First-principles data

MACE-MPA-0 (machine-learned potential) run on Pd₅Sn [R32, no. 155] finished: volume = 16.2 Å³/atom
PET-MAD-S 1.6 (machine-learned potential) run on Sr₂Sn [Fm-3m, no. 225], P = 2 GPa finished: volume = 39.9 Å³/atom [experimental value: Sr2Sn (Pnma) at ambient pressure: volume = 37.95 Å³/atom (diffraction)]
r2SCAN run on InGaZnO₄ [R3m, no. 160], -1.5% axial strain in the [1-100] direction finished: volume = 11.6 Å³/atom
PET-MAD-S 1.6 (machine-learned potential) run on Ag₂CdGeS₂Te₂ [C2, no. 5] finished: volume = 27.1 Å³/atom
PET-OMat-S (machine-learned potential) run on InAl₂P₂Sb [Cm, no. 8], +2.4% axial strain in the [100] direction finished: volume = 25.7 Å³/atom
r2SCAN run on RbTaSCl₄ [C2, no. 5], ε_biax = +2% in the (010) plane finished: volume = 29.7 Å³/atom
PBEsol run on In₃Ga₂AlN₆ [Pmm2, no. 25] finished: volume = 13.1 Å³/atom
PET-MAD-S 1.6 (machine-learned potential) run on Ta3V2 [Fmmm] finished: volume = 16.4 Å³/atom
r2SCAN run on CdSiPBi [I2₁2₁2₁, no. 24], +1.2% axial strain in the [010] direction finished: volume = 26.8 Å³/atom
r2SCAN+rVV10 run on Hf3NbC2Si2 [P3m1] finished: volume = 14.9 Å³/atom
SCAN run on CoIr₂Si₆ [P-3m1, no. 164] finished: volume = 14.2 Å³/atom
r2SCAN run on orthorhombic tridymite (SiO₂) [C222₁, no. 20], ε_biax = +1% in the (100) plane finished: volume = 15.3 Å³/atom [experimental value: unstrained SiO2 (C2221): volume = 15.08 Å³/atom (diffraction)]